With MACE-MPA-0 (machine-learned potential), we obtain for LaIr<sub>2</sub>B<sub>2</sub>C in I4/mmm a volume per atom of 13 Å³/atom.

With r2SCAN meta-GGA, we obtain for ordered Mg<sub>0.5</sub>Cd<sub>0.125</sub>Hg<sub>0.125</sub>Zn<sub>0.25</sub>Se in Pm a volume per atom of 26 Å³/atom.

Calculations on Zr<sub>3</sub>PdPtNiAl<sub>3</sub> in P-6 with MS0 yield a volume per atom of 17 Å³/atom.

Calculations on Na<sub>2</sub>NiSe<sub>2</sub> in Cmc2<sub>1</sub> with MACE-MPA-0 (machine-learned potential) yield a volume per atom of 22 Å³/atom.

Calculations on CaCoF<sub>4</sub> in I4<sub>1</sub>/a with MACE-MPA-0 (machine-learned potential) yield a volume per atom of 13 Å³/atom.

Calculations on CaC2-type barium peroxide with HSE06 hybrid DFT yield a volume per atom of 17 Å³/atom. In the lab, it shows a volume of 16.33 Å³/atom (diffraction).

With optB88-vdW, we obtain for TiNb4 in C2/m a volume per atom of 18 Å³/atom.

With TM, we obtain for Ba6SbAsCl2Br4 in I4/mmm a volume per atom of 41 Å³/atom.

Calculations on ordered HfSi<sub>0.5</sub>Ge<sub>0.5</sub>O<sub>4</sub> in I-4m2 with MS2 yield a volume per atom of 11 Å³/atom.

With WC, we obtain for ordered AgGa<sub>2</sub>AsSe<sub>0.5</sub>S<sub>1.5</sub> in C2 a volume per atom of 23 Å³/atom.

Calculations on CsInBr<sub>3</sub> in Fm-3m with PET-OMat-S (machine-learned potential) yield a volume per atom of 40 Å³/atom.

With r2SCAN meta-GGA, we obtain for ordered Ba<sub>0.5</sub>Sr<sub>0.5</sub>RuTeO<sub>6</sub> in C2 a volume per atom of 15 Å³/atom.

With r2SCAN meta-GGA, we obtain for Pb<sub>3</sub>CdS<sub>4</sub> in Pm-3m a volume per atom of 25 Å³/atom.

Calculations on Cs<sub>2</sub>CaZn<sub>2</sub>Se<sub>3</sub>S in Cm with HSE06 hybrid DFT yield a volume per atom of 29 Å³/atom.

Calculations on HfMoNb in P4/nmm with PET-OMat-S (machine-learned potential) yield a volume per atom of 19 Å³/atom.

Calculations on Au<sub>2</sub>Ag<sub>2</sub>Ga in C2/c with HSE06 hybrid DFT yield a volume per atom of 17 Å³/atom.